First-principles data

Task: estimate the PBE0+D3(BJ)-ATM result for a slab cut parallel to the (110) plane of CsCl (thickness ≈ 14 Å).
Answer: E_vac − E_VBM 6.7 eV

Task: estimate the PBE+D3(BJ) result for the (110) surface of zinc-blende GaP [F-43m] (3.8 Å film).
Answer: E_vac − E_VBM 5.6 eV
Measurements on it find an ionisation energy of 5.95 eV ((110) face).

Q: What does PBEsol give for the (100) Cd₂ZnTe₃ surface [I4̄m2, No. 119] (thickness t = 4.5 Å)?
A: The E_vac − E_VBM is 5.3 eV.

Task: estimate the HSE06@PBE result for the (112̄0) ordered Ga₀.₅Al₀.₅N surface [P3m1, No. 156] (thickness t = 9.4 Å).
Answer: E_vac − E_VBM 6.7 eV

Task: estimate the PBE result for the (11-20) surface of Sn2Si3C4Ge [P3m1] (3.4 Å film).
Answer: E_vac − E_VBM 4.7 eV

Q: What does PBE+D3 give for the (110) zinc-blende CdO surface (thickness t = 10.9 Å)?
A: The E_vac − E_VBM is 5.7 eV.

Task: estimate the PBEsol result for a nanosheet of SnBiSbTe₄.
Answer: E_vac − E_VBM 5.0 eV

Task: estimate the PBE+D3(BJ) result for a nanosheet of Bi₂Sb₄Se₃Te₆ [C2/m, No. 12] (2 monolayers).
Answer: E_vac − E_VBM 4.8 eV